{"formula": "Cd₄S₃Se", "sg": "#156", "case": "under 4 GPa", "xc": "DFT-PBE", "remark": "doubtful", "orientationally averaged electronic relative permittivity ε_r,∞": 6.355}
{"formula": "CdInAlO₄", "sg": "#160", "xc": "DFT-PBEsol", "remark": "doubtful", "orientationally averaged electronic relative permittivity ε_r,∞": 4.651, "long-wavelength refractive index n_∞ averaged over polarisation directions": 2.157}
{"formula": "wurtzite ZnSe", "case": "+2% (0001) biaxial strain", "xc": "DFT-PBE", "remark": "doubtful", "orientationally averaged electronic relative permittivity ε_r,∞": 7.327, "long-wavelength refractive index n_∞ averaged over polarisation directions": 2.707, "lab value": "unstrained ZnSe (F-43m): electronic permittivity = 5.9, refractive index = 2.66 (wavelength given as 500-600 nm)"}
{"formula": "rocksalt CaSe", "xc": "DFT (LDA)", "orientationally averaged electronic relative permittivity ε_r,∞": 6.037, "long-wavelength refractive index n_∞ averaged over polarisation directions": 2.457, "birefringence (n_e − n_o)": 0.000, "lab value": "electronic permittivity = 5.04 (rock-salt), refractive index = 2.274 (B1, at 589 nm)"}
{"formula": "InGaAlP₃", "sg": "#44", "case": "+3% (001) biaxial strain", "xc": "DFT-PBEsol", "remark": "doubtful", "orientationally averaged electronic relative permittivity ε_r,∞": 10.33, "long-wavelength refractive index n_∞ averaged over polarisation directions": 3.214}
{"formula": "CsCl", "sg": "#221", "xc": "DFT-PBE", "orientationally averaged electronic relative permittivity ε_r,∞": 2.751, "lab value": "electronic permittivity = 2.67"}
{"formula": "NaCl-type NaI", "xc": "DFT-PBEsol", "orientationally averaged electronic relative permittivity ε_r,∞": 3.479, "long-wavelength refractive index n_∞ averaged over polarisation directions": 1.865, "birefringence (n_e − n_o)": 0.000, "lab value": "electronic permittivity = 2.91 (NaCl type), refractive index = 1.85 (298 K, Tl-activated)"}
{"formula": "AlN", "sg": "#216", "xc": "DFT (r2SCAN)", "orientationally averaged electronic relative permittivity ε_r,∞": 4.257, "long-wavelength refractive index n_∞ averaged over polarisation directions": 2.063, "birefringence (n_e − n_o)": 0.000, "lab value": "electronic permittivity = 4.2 (zinc blende); AlN (wurtzite, P63mc): refractive index = 2.15 (300 K, infrared)"}